Computed values

| Compound | Symmetry | System | experimental value | Method | Theoretical bandgap energy [eV] |
|---|---|---|---|---|---|
| ZrNCl | - | sheet, -0.75% uniaxial strain in its plane, at right angles to a shortest lattice vector | - | PBE0@PBE | 3.81 |
| K₄Cd₂CS₂ | P4/mmm, tetragonal | at 0.5 GPa | - | DFT-PBEsol | 0.00 |
| GeO₂ | C2/c, monoclinic | - | GeO2 (rutile, P42/mnm): band gap 4.68 eV (10 K, optical absorption) | PBE0@PBE | 6.01 |
| Ba₃SrZr₂O₈ | Amm2, orthorhombic | +3% uniaxial strain along [001] | - | HSE06@PBE | 5.16 |
| TiSi3O8 | Cmmm | -2.4% biaxial strain in the (100) plane | - | r2SCANh | 3.46 |
| BaPbZr₂O₆ | P4mm, tetragonal | - | - | DFT-PBEsol | 3.15 |
| LiBiF₆ | R3̄, rhombohedral | - | - | DFT-r2SCAN | 3.41 |
| SnGe2Te3 | Cm | - | - | DFT-r2SCAN | 0.57 |